Calculated properties

compound; space group; method; remark; result; observed
orthorhombic AsBrCl4; Pmmn; HSE06; -; calculated min. direct gap 2.38 eV; -
BaPr3O4N; Cmc21; GGA-PBE; 4f moments left out; net spin moment 0.00 μ_B/atom; -
orthorhombic BaBiCuTe3; Cmcm; r²SCAN+rVV10; -; "volumetric mass density 6.95 g cm⁻³; decomposition energy ΔE_d (compound minus competing phases) 20 meV/atom; atomization energy per atom 3.55 eV atom⁻¹"; -
CoO(OH); Cmc21; r²SCAN+U+rVV10; -; average volume per atom 7.8 A^3/atom; CoO(OH) (P63/mmc): volume = 7.77 Å³/atom (diffraction)
orthorhombic Cl2O2U; Pnma; r²SCAN+rVV10; -; average volume per atom 20.7 A^3/atom; volume = 20.99 Å³/atom (diffraction)
trigonal AgSe6Zr3; P-31m; r²SCAN+rVV10; -; net spin moment 0.00 μ_B/atom; -
monoclinic LiLuO2; P21/c; HSE06; -; calculated energy band gap 5.82 eV; -
cubic BRh8; Fm-3m; r²SCAN; -; net spin moment 0.05 μ_B/atom; -
rhombohedral Cl2NZr2; R-3m; r²SCAN+rVV10; -; net spin moment 0.00 μ_B/atom; -
CdReF6; P4/m; r²SCAN; -; "maximum local magnetic moment 1.43 μ_B; μ_0M_s 0.00 T; energy gain of the FM state over the most stable alternative spin configuration -55.5 meV per magnetic atom"; -
orthorhombic BeNa2Si3; Pmma; r²SCAN+rVV10; -; "modulus of rigidity 34 GPa; E 81 GPa"; -
orthorhombic CsLuO3Zn; Cmcm; G0W0 with spin-orbit coupling; -; calculated energy band gap 4.90 eV; -
La2CuTiO6; P21/m; r²SCAN; -; average volume per atom 12.4 A^3/atom; -
trigonal MoO9Zr3; P-3; r²SCAN+rVV10; -; "volumetric mass density 4.41 g cm⁻³; decomposition energy ΔE_d (compound minus competing phases) 81 meV/atom; atomization energy per atom 7.01 eV atom⁻¹"; -
Li5GaSe4; P-42m; HSEsol; -; "calculated min. direct gap 3.23 eV; volumetric mass density 3.41 g cm⁻³; decomposition energy ΔE_d (compound minus competing phases) 23 meV/atom"; Li5GaSe4 (monoclinic Li5GaS4-type, P21/m): band gap = 3.2 eV (powder, diffuse reflectance spectroscopy)
triclinic Cs2Li2O4Si; P-1; G0W0@r²SCAN; -; calculated difference between the direct and fundamental G0W0 band gaps without excitonic effects 0.15 eV; -